Calculated properties

| Compound | Symmetry | Case | Theory | Remark | Highest zone-center phonon [cm⁻¹] | experimental value |
|---|---|---|---|---|---|---|
| IrCuZnSn | I-4m2, #119 | - | DFT (r2SCAN) | without LO-TO splitting | 195 | - |
| HfZrN2O | I4mm | at 3 GPa | DFT (PBEsol) | without LO-TO splitting | 800 | - |
| Zn2GeO4 | Cmmm | - | DFT (r2SCAN) | without LO-TO splitting | 740 | Zn2GeO4 (R-3): highest zone-centre phonon 802 cm⁻¹ (micro-Raman) |
| ordered RbLiTe0.5Se0.5 | Imma, #74 | - | DFT (r2SCAN) | without LO-TO splitting | 338 | - |
| zinc-blende MnN | F-43m | - | HISS | without LO-TO splitting | 561 | - |
| AgAl3As2Se2 | P-4m2, #115 | - | DFT (r2SCAN) | without LO-TO splitting | 403 | - |
| LiZrNO | P-6m2, #187 | - | PET-MAD-S 1.6 (machine-learned potential) | without LO-TO splitting | 587 | - |
| W3Si4 | I4/mmm, #139 | - | DFT (PBEsol) | without LO-TO splitting | 439 | - |
| HfNbSi4C6 | Cm | - | PET-MAD-S 1.6 (machine-learned potential) | without LO-TO splitting | 805 | - |
| RbLi2As | Fm-3m, #225 | - | vdW-DF3-opt1 | without LO-TO splitting | 243 | - |
| strontium nickelate | P63mc, #186 | - | PBEsol+U | without LO-TO splitting | 665 | - |
| Ba2Ag | Amm2, #38 | - | DFT (PBEsol) | without LO-TO splitting | 98 | - |
| Sn5S3Se2 | R-3m | on the lattice of Pb5S3Se2 | DFT (r2SCAN) | without LO-TO splitting | 203 | - |
| NbPt2 | Immm, #71 | under +1.5% shear between [100] and [001] | DFT (r2SCAN) | without LO-TO splitting | 194 | - |
| HfZrTiS6 | Cm | +1.2% uniaxial strain along [010] | PET-OMAD-S+D3(BJ) (machine-learned potential) | without LO-TO splitting | 352 | - |
| Na4AuIBrCl | P2/m | -1.6% uniaxial strain along [001] | DFT (r2SCAN) | without LO-TO splitting | 198 | - |